crystal & symmetry & system & method & calculated minimum vertical band gap [eV] & expt. \\
\hline
B4N3P & Pmm2 & +2.4% uniaxial strain along [010] & GFN1-xTB (tight binding) & 2.866 & - \\
TiSnS4 & - & sheet, +1.2% biaxial strain in its plane & DFT (PBE) & 0.692 & - \\
GeSi10Sn & Cm, monoclinic & -1% (100) biaxial strain & AM05 & 0.735 & - \\
ilmenite-type GeMgO3 & R-3, rhombohedral & uniaxial [11-20] strain of -0.75% & HSE06@PBE & 6.197 & unstrained GeMgO3 (Pbca): optical gap = 5.68 eV (polycrystal, 295 K, diffuse reflectance) \\